{"formula": "wurtzite BP", "sg": "P63mc", "case": "at 3 GPa", "xc": "PET-OMat-S+D3(BJ) (machine-learned potential)", "remark": "without LO-TO splitting", "maximum zone-center phonon frequency (no LO-TO splitting) [cm-1]": 833, "experiment": "BP (zinc blende, F-43m) at ambient pressure: highest zone-centre phonon = 794 cm⁻¹ (300 K, Raman scattering)"}